Computed values

Experimentally, Y2O3 (Ia-3) has a band gap of 5.7 eV.
Task: estimate the HSE06 result for cubic Y2O3.
Answer: calculated direct band gap 5.70 eV

Task: estimate the HSEsol result for MoF5 (space group C2/m) (remark: it relaxed far from the starting structure).
Answer: calculated direct band gap 2.48 eV

Task: estimate the r2SCAN0 result for NaBaP3O9 (space group P212121).
Answer: calculated direct band gap 8.73 eV

Task: estimate the rVV10 result for NiCO3 (space group R-3c).
Answer: calculated direct band gap 1.81 eV

Q: What does r2SCAN+D3 give for Ag2RbSbS4 (space group P3221)?
A: The calculated direct band gap is 1.19 eV.

Experimentally, CdSiP2 (I-42d) has a smallest direct gap of 2.65 eV (298 K).
Q: What does r2SCANh give for chalcopyrite CdSiP2 (r2SCAN-optimized structure)?
A: The calculated direct band gap is 2.07 eV.

Task: estimate the PBE0 result for Pb3BiV3O12 (space group Cc) (on the r2SCAN structure).
Answer: calculated direct band gap 4.56 eV

Q: What does PBE give for CuDy2BaO5 (space group Pnma) (remark: 4f levels left out)?
A: The calculated direct band gap is 0.85 eV.

When Cu2ZnSiS4 (Pmn21) is measured, the smallest direct gap is 3.32 eV (wurtz-stannite, 300 K).
Task: estimate the rev-vdW-DF2 result for Cu2ZnSiS4 (space group Pmn21).
Answer: calculated direct band gap 1.29 eV

Experiment gives Bi2Cs3Br9 (P-3m1) an optical gap of 2.58 eV (layered vacancy-ordered triple perovskite, powder, 300 K, diffuse reflectance).
Q: What does rev-vdW-DF2 give for trigonal Bi2Cs3Br9?
A: The calculated direct band gap is 2.41 eV.

Experimentally, CdSiO3 (P21/c) has a band gap of 5.1 eV (powder, 10 K, synchrotron UV-VUV luminescence excitation edge).
Task: estimate the HSEsol result for parawollastonite-type CdSiO3.
Answer: calculated direct band gap 4.46 eV

Q: What does PBE0 give for brownmillerite-type Co2Sr2O5 (space group Ima2)?
A: The calculated direct band gap is 3.47 eV.